Computed values

NbMoB₂ (Amm2) by OFR2 -> volume 10.7 Å³/atom
FeSi₂ (Fm3̄m) by MS-B86bl -> volume 12.8 Å³/atom [lab value: FeSi2 (P4/mmm): volume = 12.47 Å³/atom (diffraction)]
Nb₂Ru₃Sn₂ (R3m) by BEEF-vdW -> volume 17.9 Å³/atom
PbSrPBr (R3m) by DFT (LDA) -> volume 28.9 Å³/atom